{"formula": "scandium indium gallium oxide (ScIn2GaO6)", "sg": "R3", "xc": "DFT-HSE06", "theoretical band gap [eV]": 3.98}
{"formula": "Al1 Ga1 In2 O1 S5", "sg": "Cm", "case": "-2.4% uniaxial strain along [010]", "xc": "DFT-r2SCAN", "theoretical lowest direct bandgap [eV]": 0.997}
{"formula": "molybdenum", "xc": "SCAN", "near-Fermi-level density of states (DOS, window half-width ≈ 0.2 eV) [states/eV per atom]": 0.547, "Fermi velocity averaged over the Fermi surface [10⁵ m/s]": 8.598, "intraband plasma frequency ω_p (isotropic average) [eV]": 8.773, "orientationally averaged ρλ figure of merit [10⁻¹⁶ Ω m²]": 6.214, "lab value": "plasma energy = 5.78 eV (from infrared Drude fit, optical); Mo (Im-3m): product of resistivity and mean free path = 7.7 10⁻¹⁶ Ω m² (film, 295 K, by Fuchs' model, Fuchs-Sondheimer fit of resistivity against thickness)"}
{"formula": "lead scandium tantalate", "sg": "Pmm2", "xc": "DFT-r2SCAN", "theoretical band gap [eV]": 2.92}
{"formula": "Ge1 Hg1 O3", "sg": "R32", "xc": "PBE+D3", "average volume per atom [Å^3/atom]": 12.3}
{"formula": "CuH", "sg": "P63mc", "case": "-1% biaxial strain in the (10-10) plane", "xc": "WC", "theoretical lowest direct bandgap [eV]": 1.375}
{"formula": "lead tin zirconium oxide (PbSnZr2O6)", "sg": "P4/mmm", "xc": "DFT-PBEsol", "remark": "doubtful", "effective mass of electrons [m₀]": 0.26}
{"formula": "BaSnTi2O6", "sg": "P4mm", "xc": "PBEsol+U", "directional harmonic mean hole mass ⟨1/m_h*⟩⁻¹ [m₀]": 0.702}
{"formula": "yttrium erbium vanadium oxide (YErV2O8)", "sg": "I-4", "xc": "TPSS", "largest single-site spin moment (m_max) [μ_B]": 2.826}
{"formula": "sodium tetrachlorobismuthate", "case": "sheet", "xc": "DFT-PBEsol", "mean in-plane stiffness (2D Young's modulus) [N/m]": 15.16}
{"formula": "NbMo2 intermetallic", "sg": "P-3m1", "case": "+3.6% biaxial strain in the (0001) plane", "xc": "DFT-r2SCAN", "strain along the (0001) plane normal [%]": -3.603}
{"formula": "C3 Si1", "sg": "P-4m2", "xc": "SevenNet-0 (machine-learned potential)", "remark": "doubtful: it relaxed to a cell whose proportions differ from the given one's by over 8%", "average volume per atom [Å^3/atom]": 7.9}
{"formula": "NiCu3Al4 intermetallic", "sg": "P4/mmm", "case": "+0.75% biaxial strain in the (110) plane", "xc": "DFT-PBEsol", "near-Fermi-level density of states (DOS, window half-width ≈ 0.2 eV) [states/eV per atom]": 0.238, "strain-induced change in total energy [meV/atom]": 1.085, "⟨σ_∥⟩ (tension positive) [GPa]": 1.897}
{"formula": "TaPbSe2", "sg": "P-6m2", "case": "+2.25% shear strain between [0001] and [1-100]", "xc": "DFT-PBE", "near-Fermi-level density of states (DOS, window half-width ≈ 0.2 eV) [states/eV per atom]": 0.443, "Fermi velocity averaged over the Fermi surface [10⁵ m/s]": 4.937, "strain-induced change in total energy [meV/atom]": 0.277, "τ_shear [GPa]": 0.159}
{"formula": "1T-titanium diselenide", "sg": "P-3m1", "case": "-1.6% biaxial strain in the (0001) plane", "xc": "rev-vdW-DF2", "a [angstrom]": 3.464, "c-axis lattice parameter [angstrom]": 6.048, "calculated density [g/cm^3]": 5.438, "mean nearest-neighbour distance [angstrom]": 2.544, "minimum distance from Se to its nearest neighbors [angstrom]": 2.544, "maximum distance from Se to its first-shell neighbors [angstrom]": 2.544, "lab value": "unstrained TiSe2 (1T, P-3m1): a = 3.54, c = 6.01 Å; unstrained TiSe2 (hexagonal, P-3m1): density = 5.26 g/cm³"}
{"formula": "Cu2MnSn intermetallic", "sg": "Cmcm", "case": "-2.25% biaxial strain in the (100) plane", "xc": "DFT-PBEsol", "theoretical band gap [eV]": 0.00}
{"formula": "lutetium ruthenium boride (LuRu3B2)", "sg": "P6/mmm", "case": "+1.5% biaxial strain in the (0001) plane", "xc": "DFT-r2SCAN", "a [angstrom]": 5.527, "c-axis lattice parameter [angstrom]": 2.982, "calculated density [g/cm^3]": 10.52, "mean nearest-neighbour distance [angstrom]": 2.317, "minimum distance from Lu to its nearest neighbors [angstrom]": 2.982, "maximum distance from Lu to its first-shell neighbors [angstrom]": 3.191, "lab value": "unstrained LuRu3B2 (P6/mmm): a = 5.439, c = 3.016 Å (diffraction)"}
{"formula": "copper manganese platinum sulfide (Cu2MnPtS4)", "sg": "I-42m", "xc": "DFT-PBEsol", "near-Fermi-level density of states (DOS, window half-width ≈ 0.2 eV) [states/eV per atom]": 0.615, "spin polarisation of the electronic states near the Fermi level [%]": 16.63, "largest single-site spin moment (m_max) [μ_B]": 2.021}
{"formula": "B1 O4 Sb1", "sg": "I4_1/amd", "xc": "DFT (LDA)", "Debye temperature from elastic constants [K]": 697.8}
{"formula": "L10 NiFe", "sg": "P4/mmm", "case": "-1% biaxial strain in the (001) plane", "xc": "DFT-PBE", "near-Fermi-level density of states (DOS, window half-width ≈ 0.2 eV) [states/eV per atom]": 0.641, "Fermi velocity averaged over the Fermi surface [10⁵ m/s]": 4.667, "spin polarisation of the electronic states near the Fermi level [%]": -37.69, "largest single-site spin moment (m_max) [μ_B]": 2.608, "strain-induced change in total energy [meV/atom]": 1.968, "⟨σ_∥⟩ (tension positive) [GPa]": -2.788, "lab value": "unstrained Fe0.5Ni0.5 (alloy, Fm-3m): ordered moment = 2.54 μB (single crystal, for Fe, 300 K, disordered, neutron scattering)"}
{"formula": "MgZnAsF", "sg": "P3m1", "case": "at 2 GPa", "xc": "DFT-PBEsol", "remark": "without LO-TO splitting", "highest phonon wavenumber at q = 0 (without LO–TO splitting) [cm-1]": 410}
{"formula": "terbium telluride (TbTe2)", "sg": "P4/nmm", "xc": "DFT-PBEsol", "a [angstrom]": 4.360, "c-axis lattice parameter [angstrom]": 8.900, "calculated density [g/cm^3]": 8.131, "mean nearest-neighbour distance [angstrom]": 3.140, "minimum distance from Te to its nearest neighbors [angstrom]": 3.083, "maximum distance from Te to its first-shell neighbors [angstrom]": 3.276}
{"formula": "rock-salt lithium chloride", "sg": "Fm-3m", "case": "+1.6% uniaxial strain along [001]", "xc": "DFT-PBEsol", "average volume per atom [Å^3/atom]": 16.3, "lab value": "unstrained LiCl (Fm-3m): volume = 17.00 Å³/atom (diffraction)"}
{"formula": "high quartz (silica)", "xc": "MACE-MPA-0 (machine-learned potential)", "relative energy E_rel (reference: Cmcm structure) [meV/atom]": 2.20}
{"formula": "In2BSb3", "sg": "P-3m1", "xc": "vdW-DF-C09", "remark": "doubtful: it includes the strain energy of another functional's geometry", "ΔH_f [eV per atom]": 0.35}
{"formula": "WS2", "sg": "P63/mmc", "xc": "DFT (LDA)", "theoretical lowest direct bandgap [eV]": 1.874, "lab value": "smallest direct gap = 2.0 eV (300 K, A exciton transition energy, exciton binding not added)"}
{"formula": "wurtzite GaN", "sg": "P63mc", "case": "-0.75% biaxial strain in the (0001) plane", "xc": "r2SCAN+D3(BJ)-ATM", "remark": "without LO-TO splitting", "highest phonon wavenumber at q = 0 (without LO–TO splitting) [cm-1]": 709, "lab value": "unstrained GaN (P63mc): highest zone-centre phonon = 692 cm⁻¹ (300 K, inelastic x-ray scattering)"}
{"formula": "CoCu2 intermetallic", "sg": "I4/mmm", "xc": "revPBE", "theoretical band gap [eV]": 0.00}
{"formula": "In3Ga4AlAs8", "sg": "Pm", "case": "+2% biaxial strain in the (001) plane, other dimensions held", "xc": "DFT-PBE", "strain-induced change in total energy [meV/atom]": 7.879, "⟨σ_∥⟩ (tension positive) [GPa]": 2.428}
{"formula": "VCoP", "sg": "Pnma", "xc": "DFT-PBE", "largest single-site spin moment (m_max) [μ_B]": 0.190}
{"formula": "magnesium germanium nitride", "sg": "R3m", "case": "+1.6% biaxial strain in the (0001) plane, other dimensions held", "xc": "DFT-r2SCAN", "strain-induced change in total energy [meV/atom]": 6.547, "⟨σ_∥⟩ (tension positive) [GPa]": 5.585}
{"formula": "Pb2SSe", "sg": "P-1", "case": "C2/m order", "xc": "DFT (LDA)", "a [angstrom]": 4.208, "b [angstrom]": 7.282, "c-axis lattice parameter [angstrom]": 7.292, "calculated density [g/cm^3]": 8.280, "mean nearest-neighbour distance [angstrom]": 2.956}